Computed values

## AsCuTe2 (R-3m)
HSE06 results
calculated electronic band gap: 0.0 eV

## elpasolite BiCs2F6Na, at the lattice parameters of Cs2NaYF6
PBE results
calculated min. direct gap: 5.240 eV

## O10Ti5V (Amm2)
PBE results
magnetic moment per atom: 0.3 Bohr magnetons per atom

## wurtzite BeTe, (0001) in-plane biaxial strain of +1.5%, no out-of-plane cell relaxation
HSEsol results
calculated min. direct gap: 3.275 eV
measured: unstrained BeTe (zinc blende, F-43m): smallest direct gap 4.1 eV (300 K, optical reflection)

## BiS4SbSn (R3m)
r²SCAN+rVV10 results
electronic density of states near the Fermi level (within about 0.2 eV): 0.447 states/eV per atom

## AlN2P (P-6m2)
PET-MAD-S 1.6 (machine-learned potential) results
remark: doubtful: it includes the strain energy of another functional's geometry
ΔHf: 0.0 eV per atom

## SbScSe2Te, ultrathin sheet, both in-plane lattice constants changed by +2%
HSE06 results
remark: doubtful
ionization potential (IP): 5.2 eV

## Al2O6PbZr (Imm2)
MACE-MPA-0+D3(BJ) (machine-learned potential) results
mean atomic volume: 11 Å³ per atom

## Mo2Se8TiW (P-6m2)
PBE+D3(BJ) results
ΔHf: -0.7 eV per atom

## LaCuOSe (P4/nmm), -2.4% biaxial strain in the (001) plane, other dimensions held
PBEsol results
average nearest-neighbor distance: 2.392 Å
shortest bond length from Cu to its first coordination sphere: 2.455 Å
d_max from Cu to its first coordination shell: 2.455 Å

## CdTe, biaxially strained by -0.75% in the (001) plane
LDA results
mean atomic volume: 33 Å³ per atom
measured: unstrained CdTe (F-43m): volume 34.01 Å³/atom (diffraction)

## ordered W0.5Mo0.5N (Pmm2), biaxially strained by -2% in the (100) plane
PBE results
electronic density of states near the Fermi level (within about 0.2 eV): 0.522 states/eV per atom
E(ε) − E(0): 19.46 meV atom⁻¹
average in-plane stress (σxx + σyy)/2 (tensile > 0): -15.62 GPa

## ordered Hf0.25Zr0.75O2 (P-4m2), strained +2.25% in shear between [001] and [110]
PBEsol results
calculated electronic band gap: 4.1 eV

## Zn2STe (P-4m2)
PBE0@PBE results
calculated electronic band gap: 2.5 eV
measured: ZnS0.5Te0.5 (alloy): band gap 2.36 eV

## ordered Ta2.5Nb0.5Sb (P-4m2), biaxially strained by -2% in the (001) plane
LDA results
electronic density of states near the Fermi level (within about 0.2 eV): 0.361 states/eV per atom

## CuIr2 (I4/mcm), biaxially strained by -1% in the (001) plane
PBE results
electronic density of states near the Fermi level (within about 0.2 eV): 1.463 states/eV per atom

## In2GaAlSb4 (Cm)
SevenNet-0 (machine-learned potential) results
Debye temperature from elastic constants: 167.8 K

## GeMg4O8Si (P3m1)
rigid-ion Morse (force field) results
shear modulus (VRH average): 49.34 GPa
Hill-averaged Young's modulus: 128.7 GPa
stiffness matrix element C11: 145.8 GPa
stiffness matrix element C12: 80.87 GPa
stiffness matrix element C13: 64.84 GPa
stiffness matrix element C33: 311.9 GPa

## Cl3HgK (Pm-3m)
optB88-vdW results
lowest Γ-point phonon frequency excluding acoustic modes (imaginary reported as negative): -34.07 1/cm

## K4Sb3Br3 (Cm)
PBE results
mean atomic volume: 39 Å³ per atom

## Ni
PBE results
mean atomic volume: 11 Å³ per atom
measured: volume 10.94 Å³/atom (293 K, diffraction)

## O4PTi (Cmcm), biaxially strained by -1% in the (010) plane
PBEsol results
E(ε) − E(0): 2.010 meV atom⁻¹
average in-plane stress (σxx + σyy)/2 (tensile > 0): -2.721 GPa

## AlAs2B3N2 (R3m)
PET-OMat-S (machine-learned potential) results
ΔHf: -0.2 eV per atom

## As4B3Ga (Pmm2)
PBEsol results
shear modulus (VRH average): 90.05 GPa
Hill-averaged Young's modulus: 214.8 GPa
ν_VRH: 0.193
empirical Vickers hardness estimate: 13.60 GPa
longitudinal acoustic velocity (polycrystalline average): 6.666 km s⁻¹